Computed values

tetragonal AgMn2Sc3 (No. 123) | rev-vdW-DF2 | calculated band gap: 0.00 eV
β-lead(II) oxide (No. 57), under 2 GPa | HSE06+D3 | calculated band gap: 2.95 eV [lab value: PbO (orthorhombic beta, Pbcm) at ambient pressure: band gap 2.5 eV]
Föppl-structure lithium peroxide, +0.75% [1-100] uniaxial strain | r2SCAN meta-GGA | calculated band gap: 2.77 eV [lab value: unstrained LiO (P63/mmc): optical gap 3.0 eV (powder, 295 K, UV/Vis diffuse reflectance)]
orthorhombic Zn2Pb2S3Te (No. 38) | GGA-PBEsol | calculated band gap: 0.21 eV
triclinic SnAg2SrS3Se (No. 1) | DFT-LDA | calculated band gap: 0.00 eV
triclinic C6H8O4 (No. 1), (010)-plane biaxial strain: +3.6% | r2SCAN+D3(BJ) | calculated band gap: 3.79 eV
orthorhombic In2GeS (No. 31), under 3 GPa | sX-LDA | calculated band gap: 0.00 eV
Ag8CuBi3 (P3m1) | optB88-vdW | calculated band gap: 0.00 eV
rhombohedral InLi2AgF6 (No. 146), using the NaLi2InF6 cell parameters | evGW0@r2SCAN | calculated band gap: 5.72 eV
marcasite iron ditelluride | GGA-PBEsol (remark: doubtful: the gap is so narrow that the bands may be crossed or inverted) | calculated band gap: 0.05 eV [lab value: band gap 0.92 eV (marcasite, polycrystal, thermal gap, from data above 600 K)]
tetragonal InPd2Hf (No. 123) | HSEsol | calculated band gap: 0.00 eV [lab value: InPd2Hf (Heusler, Fm-3m): band gap 0 eV (a metal, no gap)]
orthorhombic FeNaRb2Br6 (No. 71), parallel spin configuration | LDA+U | calculated band gap: 1.03 eV
IrPtCuAl6 (P4mm) | GGA-PBEsol | calculated band gap: 0.00 eV
scheelite-type NaO4I, (001) biaxial strain, ε_∥ = +1%, ε_⊥ = 0 | HSE06@PBE | calculated band gap: 3.94 eV
tetragonal AlCrF6 (No. 123), parallel spin configuration | HSE06 hybrid DFT | calculated band gap: 4.53 eV
TiAl3-type InPd3, shear strain of +3.6% between the [100] and [001] directions | r2SCAN meta-GGA | calculated band gap: 0.00 eV